DFT results

Sn2SSe (Pmn21, orthorhombic) by DFT (LDA) -> calculated energy band gap 0.5 eV
chromium(III) telluride (P-31c, trigonal) by DFT (LDA) -> calculated energy band gap 0.0 eV
GaAl2Sb3 (P3m1), -1.2% uniaxial strain along [0001] by DFT-PBE -> calculated energy band gap 0.3 eV
W3MoS8 (P-6m2, hexagonal) by PBE+D3(BJ) -> calculated energy band gap 0.8 eV; vs expt.: Mo0.25W0.75S2 (alloy, P63/mmc): band gap = 2.27 eV (1 layer, 300 K, scanning tunnelling spectroscopy)
Ti4CrFe2Cu (R3m, rhombohedral) by DFT-PBEsol -> calculated energy band gap 0.0 eV
Au3CuSn4 (C2/m, monoclinic), -1% (001) biaxial strain by optB88-vdW -> calculated energy band gap 0.0 eV
W3MoO12 (I4mm, tetragonal) by HSE06@PBE -> calculated energy band gap 2.0 eV
cubic perovskite calcium hafnate by DFT (r2SCAN) -> calculated energy band gap 4.3 eV
Zr2MnCoSe2 (R3m, rhombohedral), -3% (0001) biaxial strain by optB86b-vdW -> calculated energy band gap 0.0 eV
hafnium titanate (P-4m2, tetragonal), constrained to the HfZrO4 lattice by GW (G0W0@LDA) -> calculated energy band gap 3.5 eV; vs expt.: HfTiO4 (orthorhombic, Pbcn): optical gap = 3.42 eV (film, annealed, indirect allowed transition, XPS Hf:Ti 0.38:0.62, optical absorption)
IrCu2 (P-3m1, trigonal), -3% (0001) biaxial strain by DFT-PBEsol -> calculated energy band gap 0.0 eV
MoSSe, 2D sheet, under an in-plane biaxial strain of +1% by GFN1-xTB (tight binding) -> calculated energy band gap 1.1 eV
Ge2SSe (C2/m) by DFT-PBEsol (remark: doubtful: the gap is so narrow that the bands may be crossed or inverted) -> calculated energy band gap 0.0 eV; vs expt.: Ge2SSe (alloy, Pnma): band gap = 1.38 eV (polarised absorption and photoreflectance)
PbSb2O6-type CaSb2O6 (P-31m), +1.6% biaxial strain in the (10-10) plane by DFT (r2SCAN) -> calculated energy band gap 3.4 eV; vs expt.: unstrained CaSb2O6 (layered structure, P-31m): band gap = 3.6 eV
WMoS2Se2 (Pm, monoclinic), (001) biaxial strain, ε∥ = +3%, ε⊥ = 0 by HSE06@PBE -> calculated energy band gap 1.0 eV; vs expt.: WMoS2Se2 (alloy, P63/mmc): optical gap = 1.74 eV (nanostructure, UV-Vis absorbance)
ilmenite-type ZnSiO3 (R-3) by HSE03 -> calculated energy band gap 5.6 eV
cubic tungsten trioxide, +0.75% (001) biaxial strain by DFT-PBEsol -> calculated energy band gap 0.6 eV; vs expt.: unstrained WO3 (P21/c): band gap = 2.75 eV
MgZnO2 (Cm, monoclinic), ε = +2.4% along [010], all other strain components zero by HSE06@PBE -> calculated energy band gap 3.6 eV; vs expt.: Mg0.5Zn0.5O (alloy): band gap = 4.5 eV (film)
hexagonal diamond Si (P63/mmc), +1.5% biaxial strain in the (0001) plane by GW (G0W0@LDA) -> calculated energy band gap 1.0 eV; vs expt.: unstrained Si (4-layer polytype, P63/mmc): band gap = 1.2 eV (optical transmission)
LaFeS3 (Pm-3m) by HSE03 -> calculated energy band gap 0.0 eV
octalithium plumbate (R-3, rhombohedral), under +6.75% shear between [1-100] and [0001] by GLLB-SC -> calculated energy band gap 4.6 eV
MoSeTe (P3m1, trigonal), ordered P3m1 structure with 14% unlike-atom pairs by PBE0 -> calculated energy band gap 1.2 eV
Ru2CoNi (P3m1, trigonal) by DFT (r2SCAN) -> calculated energy band gap 0.0 eV
BiNbSe2Te2 (P-6m2) by DFT-PBEsol -> calculated energy band gap 0.0 eV